TaCu in Cmme (on the lattice of TaAu) was studied in r2SCAN, where its N(E) within ~0.2 eV of E$_F$ equals 0.807 states/eV per atom, its mean Fermi velocity ⟨v$_F$⟩ equals 4.278 10⁵ m/s, its G$_{VRH}$ equals 16.55 GPa, its VRH Young's modulus equals 44.42 GPa, its ν$_{VRH}$ equals 0.342 and its v$_L$ (polycrystal) equals 2.447 km/s. Within PBEsol, In$_3$Ni$_4$Pd$_3$ in P2/m is found to have a K$_0$ of 139 GPa. Within PBEsol+SOC, Cu$_2$Mn$_2$NiO$_6$ in R3 is found to have a largest on-site spin moment of 2.690 Bohr magnetons and a maximum absolute site-resolved orbital moment m$_{orb}$ of 0.117 Bohr magnetons. Cs2LiOsC6N6 in Fm-3m was studied in MACE-MPA-0 (machine-learned potential), where its second-order elastic constant C$_{11}$ equals 69.98 GPa, its second-order elastic constant C$_{12}$ equals 29.68 GPa and its second-order elastic constant C$_{44}$ equals -1.24 GPa. Within PBEsol, BiCo$_3$CuIn in P3m1 is found to have a mass per unit volume of 11.18 g/cc, a mean nearest-neighbor separation of 2.552 angstrom, an a-axis lattice constant of 4.280 angstrom, a lattice constant c of 5.284 angstrom and a mean distance between the Co site and its first-shell neighbors of 2.750 angstrom. ordered Cs$_{0.75}$K$_{0.25}$O$_2$ in C2 was studied in PBEsol, where its average nearest-neighbor distance at the 10-coordinate K site equals 2.829 angstrom. Within PBEsol, RbGeBiI6 in P312 (remark: without LO-TO splitting) is found to have a highest phonon wavenumber at q = 0 (without LO–TO splitting) of 150 cm-1. Within LDA, CoSiTa in F$\bar{4}$3m is found to have an electron effective mass m* of 1.45 m₀. Within optB86b-vdW, C12H9NOS2 in P21/c is found to have a computed smallest direct gap of 2.748 eV. Within PET-OMAD-S (machine-learned potential), CoSi in P2$_1$3 (on the lattice of VSi) is found to have a K$_0$ of 42 GPa. Experimentally, unstrained CoSi (P213) has a bulk modulus of 207 GPa. Within HSE06, SrAg2S2 in I41/amd (+0.75% uniaxial strain along [100]) is found to have a computed smallest direct gap of 3.109 eV, a m$_h$* (harmonic average over directions) of 0.534 m₀, an elastic strain energy of 0.163 meV/atom and a tension-positive uniaxial stress of 0.361 GPa. I$_2$SeSr$_2$ in R$\bar{3}$m was studied in SevenNet-0+D3(BJ) (machine-learned potential) (remark: without LO-TO splitting), where its highest phonon wavenumber at q = 0 (without LO–TO splitting) equals 146 cm-1. Within r2SCAN, C$_6$H$_6$BFO$_2$ in P2$_1$/c is found to have a computed E$_g$ of 4.1 eV. LaInO3 in Pm-3m was studied in HSE06, where its computed E$_g$ equals 3.2 eV. Within HSE06, Al$_2$LuO$_6$Y in P$\bar{3}$m1 (+2% uniaxial strain along [1-100]) is found to have a computed smallest direct gap of 5.641 eV. Pb$_2$Zr in Fddd was studied in SevenNet-l3i5 (machine-learned potential), where its G$_{VRH}$ equals 23.26 GPa, its VRH Young's modulus equals 62.47 GPa, its ν$_{VRH}$ equals 0.343, its v$_L$ (polycrystal) equals 3.102 km/s, its aggregate shear-wave velocity V$_S$ equals 1.518 km/s and its Debye temperature (elastic) equals 167.7 K. In3ScO6 in R-3 was studied in MN12-SX, where its computed E$_g$ equals 2.8 eV. A15 Cr$_3$Ir was studied in PBEsol+DMFT, where its largest screened d-shell local moment in the paramagnetic phase equals 0.453 Bohr magnetons, its largest instantaneous d-shell moment m$_{inst}$ equals 2.054 Bohr magnetons and its mass enhancement m*/m equals 1.422. BaCdO2 in P4/mmm was studied in HISS, where its G$_{VRH}$ equals 48.80 GPa, its VRH Young's modulus equals 126.2 GPa, its second-order elastic constant C$_{11}$ equals 154.8 GPa, its second-order elastic constant C$_{12}$ equals 77.60 GPa, its second-order elastic constant C$_{13}$ equals 65.02 GPa and its second-order elastic constant C$_{33}$ equals 189.3 GPa. Within r2SCAN+rVV10, ordered AgSbSe$_{0.5}$S$_{2.5}$ in Cm (at 3 GPa) (remark: doubtful: the average over energy may be far from the value at the Fermi level itself, and can even change the other way) is found to have a N(E) within ~0.2 eV of E$_F$ of 0.487 states/eV per atom. C$_{16}$H$_8$F$_2$N$_2$Se$_2$ in P2$_1$/c was studied in HSE06+D3(BJ) (remark: doubtful), where its computed E$_g$ equals 0.2 eV. Within r2SCAN, a sheet of TaSSe (+1% uniaxial strain along a shortest lattice vector) (remark: doubtful) is found to have a workfunction of 5.9 eV. Within PET-MAD-S 1.6+D3(BJ) (machine-learned potential), InGa5P2Sb4 in P3m1 (-1.5% biaxial strain in the (0001) plane) is found to have an elastic strain energy of 4.545 meV/atom and a mean in-plane stress σ$_∥$ (positive = tensile) of -1.882 GPa. SrAg2SiTe4 in I222 was studied in r2SCAN, where its computed E$_g$ equals 0.0 eV. GeO$_2$ in C2/m was studied in rVV10 (remark: doubtful: it includes the strain energy of another functional's geometry), where its ΔE$_f$ equals -1.5 eV atom⁻¹. In the lab, GeO2 (phase not stated) shows a formation enthalpy of -580 kJ/mol (298 K). Within MACE-MPA-0 (machine-learned potential), Cu2MnSiSe4 in I-42m is found to have an atomic volume of 22 A^3/atom. Within PBEsol+DMFT, Nb2W2S7Te in P3m1 is found to have a largest screened d-shell local moment in the paramagnetic phase of 0.323 Bohr magnetons, a largest instantaneous d-shell moment m$_{inst}$ of 1.726 Bohr magnetons and a mass enhancement m*/m of 1.151. Within r2SCAN, ordered PtGe$_{0.5}$Si$_{0.5}$ in P4/nmm is found to have a ΔE$_f$ of -0.5 eV atom⁻¹. Within TASK, SSb$_2$Se$_2$ in R3m is found to have an electron effective mass m* of 0.26 m₀. Within r2SCAN, CuS$_2$Sc in P$\bar{4}$m2 is found to have a strong-absorption onset (α = 10 μm⁻¹) of 2.234 eV, a reflectivity R(λ = 589 nm) of 33.78 %, a RI at 589 nm of 3.772, an optical extinction coefficient at a wavelength of 589 nm of 0.115, a RI at 193 nm of 1.765 and an optical extinction coefficient at a wavelength of 193 nm of 1.562. InLa$_2$O$_6$Sc in C2/m was studied in r2SCAN, where its ΔE$_f$ equals -3.3 eV atom⁻¹. Within SevenNet-0 (machine-learned potential), AlGeHSr in P3m1 (-1% biaxial strain in the (10-10) plane) is found to have an atomic volume of 20 A^3/atom.